Computed values

According to PBE+D3(BJ), In2GaS4 (P3m1) has an atomic volume of 24 Å³ per atom.

At the DFT (PBEsol) level, SnGe3O7 (C2) shows an atomic volume of 12 Å³ per atom.

According to DFT (PBE), LaYSc2O6 (R32) (at 4 GPa) has an atomic volume of 13 Å³ per atom.

At the DFT (LDA) level, AlSiGeTaO8 (I-4m2, tetragonal) (-0.5% biaxial strain in the (001) plane) shows an atomic volume of 10 Å³ per atom.

According to AM05, LaCuOS (P4/nmm, tetragonal) has an atomic volume of 16 Å³ per atom. In experiments on it, the volume is 17.00 Å³/atom (diffraction).

At the DFT (PBE) level, ordered W0.5Mo0.5O3 (P4mm, tetragonal) shows an atomic volume of 14 Å³ per atom.

According to PET-OMat-S (machine-learned potential), Pd2GeSi (P21/m) (-1.2% biaxial strain in the (001) plane) has an atomic volume of 16 Å³ per atom.

At the PET-OMAD-S (machine-learned potential) level, LaYPt4Si4 (Cmmm, orthorhombic) shows an atomic volume of 18 Å³ per atom.